Calculated properties

When Zr2N2Te in Immm is calculated with HSE06 (remark: doubtful: it includes the strain energy of another functional's geometry), the formation energy is -1.59 eV atom⁻¹.
We ran PET-OMat-S (machine-learned potential) on Cu2NiSn in R3m (at 10 GPa) and found that its cell volume per atom is 13.0 Å³/atom. Measurements on Cu2NiSn (Fm-3m) at ambient pressure find a volume of 13.26 Å³/atom (diffraction).
When Cl12NiTa2 in P-1 (-1.2% uniaxial strain along [100]) is calculated with GW (G₀W₀@r2SCAN), the calculated band gap E_g is 4.14 eV.
When SeTeZr2 in P2_1/m is calculated with r2SCAN, the density is 7.186 g/cc and the average nearest-neighbor distance is 2.774 Å.